Computed values

Within PET-OMat-S (machine-learned potential), a neutral Si vacancy (V_{Si}) in NiCo₃Si₈ (space group Pm3̄m) (24-site supercell, all Δμ = 0 relative to the elemental phases) is found to have a formation enthalpy of 2.09 eV.
Within DFT-PBEsol, NbTaNa₂O₆ (space group P4/m) is found to have a formation energy from the elements of -2.66 eV atom⁻¹.
Within DFT-PBEsol, Sb substituting for Se in In2Fe2CSe (space group P4mm) (1 in 4) is found to have an average DOS within approximately ±0.4 eV of the Fermi level of 0.637 states/eV per atom.
Within PBEsol+D3, a neutral Te vacancy (V_{Te}) (site 3 of 5) in ZnHg₄Te₅ (space group Cm) (30-site supercell, all Δμ = 0 relative to the elemental phases) (remark: doubtful: it includes the strain energy of another functional's geometry) is found to have a formation enthalpy of 1.69 eV.
Within DFT-PBEsol, BaSiN2 (space group Cmce) is found to have a formation energy from the elements of -1.31 eV atom⁻¹.
Within PBE+D3, GaAl4As5 (space group I-4) (remark: doubtful) is found to have an average electron effective mass of 0.33 m₀.
Within MACE-MPA-0+D3(BJ) (machine-learned potential), BiSbSe₂Te (space group R3m) is found to have a cell volume per atom of 29.1 Å^3/atom.
Within LDA (VWN), copper monoxide (space group P4₂/mmc) is found to have an average DOS within approximately ±0.4 eV of the Fermi level of 0.581 states/eV per atom.
An atomically thin sheet of Bi₃SbTe₆ (space group Cm) (number of layers: 2) was studied in hybrid DFT (HSE06), where its VBM depth below vacuum equals 5.09 eV.
Within PET-MAD-S 1.6 (machine-learned potential), PbMgSSe (space group R3m) is found to have a Hill-averaged shear modulus GH of 33.02 GPa, an isotropic Young's modulus in the Voigt–Reuss–Hill (VRH) scheme of 83.37 GPa, a C11 of 96.25 GPa, a C12 of 36.53 GPa, a C13 of 39.25 GPa and a C33 of 104.4 GPa.
Within DFT (r2SCAN), the (112̄0) facet of AlInZnO₄ (space group R3m) (t_film = 4.9 Å) is found to have an electron affinity χ of 4.09 eV.
Within PBE+D3, an atomically thin sheet of Sn₆ZnMgO₈ is found to have a calculated bandgap energy of 2.64 eV.
The (1 1 0) facet of SnGe (space group F4̄3m) (slab thickness 11.0 Å, H-passivated) was studied in DFT-PBE, where its distance between the slab's top and bottom atomic planes, not counting H equals 8.676 Å and its smallest separation between two non-hydrogen atoms equals 2.661 Å.
A neutral native S interstitial (Sᵢ) in W₂SSe₃ (space group Pmn2₁) (24-site supercell, all Δμ = 0 relative to the elemental phases) was studied in DFT (LDA) (remark: doubtful: it includes the strain energy of another functional's geometry), where its formation enthalpy equals 1.96 eV.
Within rev-vdW-DF2, a sheet of alpha-PbO (space group P4/nmm) (1 layer) is found to have an energy of cleavage of 0.28 J m-2.
hafnium(IV) chloride (space group P2/c) was studied in MACE-MPA-0+D3(BJ) (machine-learned potential), where its cell volume per atom equals 27.8 Å^3/atom. As measured, it has a volume of 27.35 Å³/atom (diffraction).